| Compound | Space group | System | Functional | Remark | Mean atomic volume [Å^3/atom] | experiment |
|---|---|---|---|---|---|---|
| Sn3Se4Te2 | Cm | at 4.5 GPa | rev-vdW-DF2 | - | 25 | - |
| W2Zr2S5Se3 | P3m1 | - | r2SCAN+rVV10 | - | 22 | - |
| CdPtF6 | P-31c | - | r2SCAN | - | 14 | CdPtF6 (R-3): volume = 13.82 Å³/atom (diffraction) |
| UCr4C4 | I4/m | - | SevenNet-l3i5 (machine-learned potential) | - | 11 | - |
| Nb4VB6 | Cmmm | - | PBEsol | - | 10 | - |
| SrLi2Pt | Cmcm | - | LDA | - | 21 | - |
| PdAu5Cu4 | Cmmm | - | r2SCAN | - | 15 | - |
| MnNi6Ga | P-6m2 | - | PBEsol | - | 11 | - |
| KCdFBrCl | Pm | Pm order with 57% unlike pairs | PET-MAD-S 1.6 (machine-learned potential) | - | 27 | - |
| IrNiAg3Pt2 | Cm | - | HSE06 | doubtful | 16 | - |
| Bi-IV | Cmce | -1% uniaxial strain along [010] | HSEsol | - | 30 | unstrained Bi (R-3m): volume = 35.07 Å³/atom (78 K, diffraction) |
| In2C3P6 | Cmmm | - | r2SCAN | - | 20 | - |
| LiCuZnHfS4 | P222 | -1% uniaxial strain along [010] | PET-MAD-S 1.6 (machine-learned potential) | - | 20 | - |
| LaMnRuP2 | I-4m2 | - | r2SCAN | - | 17 | - |
| Co2RuNiCu3 | Fmm2 | I4mm order with 0% unlike pairs | PBEsol | - | 11 | - |
| Ti6AlSnC2 | Fm-3m | - | r2SCAN | - | 15 | - |